First-principles data

| Crystal | Symmetry | System | Method | Remark | V/N [Å^3/atom] | experimental value |
|---|---|---|---|---|---|---|
| tetragonal V3PdCu | I4mm | - | PET-OMat-S (machine-learned potential) | - | 13.5 | - |
| PtCu3 | P4/nmm | +1.2% biaxial strain in the (001) plane | PET-MAD-S 1.6 (machine-learned potential) | - | 12.5 | - |
| rhombohedral ZrTeHI | R3m | - | r2SCAN+D3(BJ) | - | 22.9 | - |
| monoclinic PtAg5 | C2/m | - | SevenNet-0 (machine-learned potential) | - | 17.6 | - |
| monoclinic BaSr5O6 | C2/m | - | rigid-ion Morse (force field) | - | 17.6 | - |
| MnOsSi2 | P21 | - | DFT (PBEsol) | - | 12.2 | - |
| NiPdAuZn3 | I4/mmm | -0.75% biaxial strain in the (110) plane | DFT (PBEsol) | - | 13.4 | - |
| monoclinic IrSbTe | P2_1/c | - | r2SCAN meta-GGA | - | 23.2 | - |
| tetragonal carbon dioxide (CO2) | P4_2/mnm | pressure: 2 GPa | DFT-LDA | - | 11.0 | CO2 (Pa-3) at ambient pressure: volume = 14.82 Å³/atom (150 K, diffraction) |
| C2H7N3O2 | P-1 | at 2 GPa | HSE06+D3 | - | 7.2 | C2H7N3O2 (P-1) at ambient pressure: volume = 7.98 Å³/atom (293 K, diffraction) |
| cubic Rb2KRuF6 | Fm-3m | - | DFT (PBEsol) | - | 17.6 | - |
| tetragonal Ru2Co2Ag | I4mm | - | r2SCAN meta-GGA | doubtful | 13.3 | - |
| trigonal SrCaAu2Al2 | P-3m1 | - | DFT (PBEsol) | - | 23.0 | - |
| tetragonal TiGeO4 | P-42_1m | - | DFT (PBEsol) | - | 9.9 | - |
| BaPdSb2 | Cmcm | - | r2SCAN meta-GGA | - | 28.5 | - |
| monoclinic VHf2SeS5 | Cm | pressure: 3 GPa | r2SCAN+rVV10 | - | 19.9 | - |
| tetragonal InFeRh4Al2 | P4/mmm | - | r2SCAN+rVV10 | not the ground state | 14.0 | - |
| In3GaS4 | P3m1 | - | r2SCAN+D4 | - | 25.3 | - |
| rhombohedral Ag3CuSe2 | R32 | under biaxial strain of -0.5% in the (11-20) plane | DFT-LDA | - | 19.5 | - |
| MgSn3O4 | P4mm | at 0.5 GPa | r2SCAN+D3(BJ) | - | 17.0 | - |
| monoclinic In3Al2P2N2As | Pm | - | PET-OMat-S (machine-learned potential) | - | 20.0 | - |
| orthorhombic Ag2HgGeS2Te2 | Ama2 | - | PET-OMat-S (machine-learned potential) | - | 28.4 | - |
| tetragonal Ni12SnSi3 | P4/mmm | - | SevenNet-0 (machine-learned potential) | - | 11.3 | - |
| rhombohedral Cd2Sn2ZnSe5 | R3m | pressure: 3 GPa | DFT (PBEsol) | - | 22.1 | - |
| In3BiTe2 | I4/mmm | - | LAK | - | 33.2 | - |
| tetragonal Cd3Lu4Ga | P4/mmm | - | r2SCAN meta-GGA | - | 23.4 | - |
| In2Si2O7 | P21/m | +1.5% uniaxial strain along [100] | r2SCAN meta-GGA | - | 11.8 | unstrained In2Si2O7 (C2/m): volume = 11.89 Å³/atom (300 K, diffraction) |
| Ca2In | P-62m | - | WC | - | 31.7 | Ca2In (Pnma): volume = 32.53 Å³/atom (diffraction) |
| tetragonal Sc4ZrFe5 | P4/mmm | pressure: 6 GPa | DFT (PBEsol) | - | 14.1 | - |
| hexagonal RbTaBr3 | P6_3/mmc | - | PET-OMat-S (machine-learned potential) | - | 31.6 | - |
| Ni2CuSn | Fm-3m | +0.75% uniaxial strain along [001] | DFT (PBEsol) | - | 12.8 | unstrained Ni2CuSn (Fm-3m): volume = 13.05 Å³/atom (diffraction) |
| hexagonal TiPo | P6_3/mmc | - | BEEF-vdW | - | 24.0 | volume = 22.66 Å³/atom (diffraction) |